Calculated properties

InZr₂ (I4/mmm)
functional: DFT-HSE06
atomic volume: 22.6 Å3/atom

Al₃CoNb₃Si₂ (P6̄2m)
functional: DFT (LDA)
atomic volume: 14.2 Å3/atom

Mg₂Pb₃S₃Se₂ (R3̄m)
functional: DFT-HSE06
atomic volume: 24.0 Å3/atom

HP-clinoenstatite magnesium metasilicate, ε_biax = -1.5% in the (001) plane
functional: rigid-ion Morse (force field)
atomic volume: 10.8 Å3/atom
measured: unstrained MgSiO3 (Pbca): volume 10.41 Å³/atom (diffraction)

dicopper selenide (Cu₂Se) (Pn3̄m)
functional: vdW-DF3-opt1
atomic volume: 22.7 Å3/atom
measured: Cu2Se (F-43m): volume 16.60 Å³/atom (diffraction)

C₃Si₇ (Imm2)
functional: DFT-HSE06
atomic volume: 14.2 Å3/atom

ordered Zn₀.₂Hg₀.₈S₀.₂Se₀.₂Te₀.₆ (Cm)
functional: DFT-PBEsol
atomic volume: 29.8 Å3/atom

Lu₃Sb₂Se₂Y (Cm)
functional: SevenNet-0 (machine-learned potential)
atomic volume: 25.6 Å3/atom

Mo₃Ta (Immm)
functional: EAM (force field)
atomic volume: 16.1 Å3/atom

AlNbZr (P6₃/mmc)
functional: SevenNet-l3i5 (machine-learned potential)
atomic volume: 18.9 Å3/atom

Al₄As₂NP (P4̄2m), ε_biax = -1% in the (001) plane
functional: TM
atomic volume: 18.0 Å3/atom

HfS₆TiZr (Cm)
functional: r2SCAN+D3(BJ)
atomic volume: 21.4 Å3/atom

ordered Cd₀.₅Mg₀.₅S₀.₅Te₀.₅ (Pmm2), ε_biax = -1.5% in the (100) plane
functional: DFT-r2SCAN
atomic volume: 28.4 Å3/atom

N₅Ta₂V₃ (P6̄m2)
functional: r2SCAN+D3(BJ)-ATM
atomic volume: 9.4 Å3/atom

K₂NaO₄Sb (I4̄)
functional: PBEsol+D3
atomic volume: 17.6 Å3/atom

MgPbS₄SnZn (P2/m), -1.2% [010] uniaxial strain
functional: r2SCAN+rVV10
atomic volume: 20.8 Å3/atom

HgPb₂SnTe₄ (R3m)
functional: PET-MAD-S 1.6 (machine-learned potential)
atomic volume: 32.8 Å3/atom

BaSrMg4Cu4 (Cmmm)
functional: PET-OMat-S (machine-learned potential)
atomic volume: 23.1 Å3/atom

AgAuCs₂Te₂ (P6̄m2)
functional: MACE-MPA-0 (machine-learned potential)
atomic volume: 38.6 Å3/atom

Pt₇Sb (Fm3̄m)
functional: DFT-PBEsol
atomic volume: 15.7 Å3/atom

CaLiP (P6̄m2)
functional: DFT-PBEsol
atomic volume: 19.3 Å3/atom

CGePb₂ (P3m1)
functional: DFT (LDA)
atomic volume: 22.8 Å3/atom

D019 MoRh₃ (P6₃/mmc)
functional: DFT (LDA)
atomic volume: 13.6 Å3/atom
measured: volume 14.02 Å³/atom (diffraction)

scheelite-type CaMoO4 (I41/a), +2% biaxial strain in the (001) plane
functional: DFT-PBEsol
atomic volume: 13.1 Å3/atom
measured: unstrained CaMoO4 (I41/a): volume 12.98 Å³/atom (diffraction)

ordered TiPtNiIn₀.₅Al₀.₅ (P4̄m2), P = 9 GPa
functional: MACE-MPA-0 (machine-learned potential)
atomic volume: 14.2 Å3/atom

BeCd₂Se₃ (Cc)
functional: PET-OMat-S (machine-learned potential)
atomic volume: 24.9 Å3/atom

α-quartz germanium oxide (P3₁21), ε_biax = -3% in the (0001) plane
functional: PET-OMAD-S (machine-learned potential)
atomic volume: 13.0 Å3/atom
measured: unstrained GeO2 (P3221): volume 13.53 Å³/atom (diffraction)

rock-salt cadmium(II) sulfide, +4.5% [001] uniaxial strain
functional: vdW-DF-C09
atomic volume: 20.5 Å3/atom
measured: unstrained CdS (F-43m): volume 24.81 Å³/atom (diffraction)

NiSiV₂ (P4/mmm)
functional: HISS
atomic volume: 11.8 Å3/atom

Pb4HgS5 (I4)
functional: DFT-HSE06
atomic volume: 25.8 Å3/atom

V4NiPd (Cmmm), +3% biaxial strain in the (001) plane
functional: DFT-HSE06
atomic volume: 13.1 Å3/atom

AuSc₃ (Pm3̄n)
functional: DFT-PBEsol
atomic volume: 20.2 Å3/atom